formula, symmetry, system, theory, cell volume per atom [Å^3/atom], experiment
ordered Si0.5Ge0.5, "R-3m, rhombohedral", +2% [11-20] uniaxial strain, PET-MAD-S 1.6 (machine-learned potential), 21.6, -
Zr3NbN4, P4/mmm, -, PBE, 11.8, -
AuCuSn2, P-3m1, -, LDA, 19.8, -
BaAlBO3F2, "P-62c, hexagonal", -, PET-OMAD-S (machine-learned potential), 12.0, BaAlBO3F2 (P63/m): volume = 12.12 Å³/atom (diffraction)
Sr2ScNbO6, "P4/mmm, tetragonal", -, LAK, 13.8, -
Ga5AlAs6, "Pmm2, orthorhombic", -, GFN1-xTB (tight binding), 23.7, -
titanium orthosilicate, "F-43m, cubic", -, PBEsol+U, 20.6, -
calcite-type indium(III) borate, -, -1.5% (10-10) biaxial strain, r²SCAN, 10.3, "unstrained InBO3 (R-3c): volume = 10.36 Å³/atom (296 K, diffraction)"
La2YScO6, "Amm2, orthorhombic", at a pressure of 10 GPa, PBEsol, 13.8, -
ordered PtGe0.125Si0.875, "Pm, monoclinic", -2% [001] uniaxial strain, SevenNet-l3i5 (machine-learned potential), 15.6, -
chalcopyrite BeSiAs2, -, -, PBE, 19.4, -
Co3Ni2Si10, "R-3m, rhombohedral", -3% [1-100] uniaxial strain, PBEsol, 12.5, -
SrMgBr4, "P4/mmm, tetragonal", -, PBEsol, 29.5, -
YHg, "Pm-3m, cubic", -2% (001) biaxial strain, vdW-DF-cx, 23.9, unstrained YHg (Pm-3m): volume = 24.92 Å³/atom (diffraction)
L12 Fe3Ge, -, -, BLYP, 12.9, Fe3Ge (P63/mmc): volume = 12.21 Å³/atom (diffraction)
copper(I) gallium oxide, "R3m, rhombohedral", at a pressure of 3 GPa, SevenNet-l3i5 (machine-learned potential), 12.1, CuGaO2 (R-3m) at ambient pressure: volume = 11.32 Å³/atom (diffraction)